r2SCAN+rVV10 run on SrPt(PO4)2 (space group C2/m) finished: shear elastic modulus = 45 GPa, Young's modulus = 115 GPa
r2SCAN+rVV10 run on SrSc2Te4 (space group Pnma) finished: magnetization M = 0.00 μB/atom
r2SCAN run on Pb15Zr16VO48 (space group P1) finished: D_calc = 7.70 g/cm^3, decomposition energy (negative if stable) = 73 meV/atom, cohesive energy of the solid = 6.15 eV atom⁻¹
HSE06 run on YSb3S6 (space group P21/m) finished: calculated minimum direct band gap = 1.52 eV, calculated Eg (with SOC) = 1.48 eV
HSE06 run on Ca2CdP2 (space group Cmc21) finished: calculated minimum direct band gap = 2.11 eV, calculated Eg (with SOC) = 1.97 eV [experiment: optical gap = 1.98 eV (at an unstated temperature, by optical measurements)]
r2SCAN run on strontium nitride (space group Ia-3) finished: heat of formation = -0.66 eV atom⁻¹ [experiment: Sr3N2 (phase not stated): formation enthalpy = -93.4 kcal/mol (298 K)]
r2SCAN run on Ca2LaRuO6 (space group Pc) finished: magnetization M = 0.00 μB/atom
r2SCAN+rVV10 run on Bi4InSe7 (space group C2/m) finished: D_calc = 7.38 g/cm^3, decomposition energy (negative if stable) = 58 meV/atom, cohesive energy of the solid = 3.07 eV atom⁻¹, electronic density of states at the Fermi level N(EF) = 0.53 per eV per atom
r2SCAN run on In7OsV8O32 (space group C2/m) finished: shear elastic modulus = 46 GPa, Young's modulus = 117 GPa
r2SCAN run on Hf6ZrTi (space group P-6m2) finished: heat of formation = 0.03 eV atom⁻¹
r2SCAN run on Pt8Ag (space group P-31m) finished: D_calc = 19.94 g/cm^3, decomposition energy (negative if stable) = 36 meV/atom, cohesive energy of the solid = 5.35 eV atom⁻¹, electronic density of states at the Fermi level N(EF) = 1.44 per eV per atom
r2SCAN run on Cr2Ir (space group Fd-3m), (110) surface, no spin finished: surface formation energy = 3.27 J m⁻²